Computed values

According to DFT (r2SCAN), MnCo2H3 (space group Immm) has a volume of 7 Å³ per atom.

According to DFT (r2SCAN), Mg2In3 (space group P4/m) has a volume of 23 Å³ per atom.

Experimentally, SrIr2B2 (Fddd) has a volume of 15.19 Å³/atom (diffraction). According to DFT (r2SCAN), SrIr₂B₂ (space group #70) has a volume of 15 Å³ per atom.

Experiment gives La2PdO4 (I4/mmm) a volume of 14.82 Å³/atom (diffraction). According to DFT (r2SCAN), Nd2CuO4-type La₂PdO₄ has a volume of 15 Å³ per atom.

At the r²SCAN+rVV10 level, TcOF₂ (space group #36) shows a volume of 12 Å³ per atom.

According to DFT (r2SCAN), SrMgC₄ (space group #134) has a volume of 21 Å³ per atom.

At the DFT (r2SCAN) level, LiAuIn₂ (space group #63) shows a volume of 22 Å³ per atom.

As measured, H2Si2O3 (R-3) has a volume of 13.20 Å³/atom (diffraction). At the DFT (PBE) level, H₂Si₂O₃ (space group #199) shows a volume of 23 Å³ per atom.

At the r²SCAN+rVV10 level, Gd₄SbSe₃ (space group #139) shows a volume of 26 Å³ per atom.

According to DFT (r2SCAN), Li2MoN2 (space group R3m) has a volume of 9 Å³ per atom.

At the DFT (r2SCAN) level, YMgPt₂ (space group #194) shows a volume of 19 Å³ per atom.

At the r²SCAN+rVV10 level, VW4S8Cl2 (space group P-3m1) shows a volume of 18 Å³ per atom.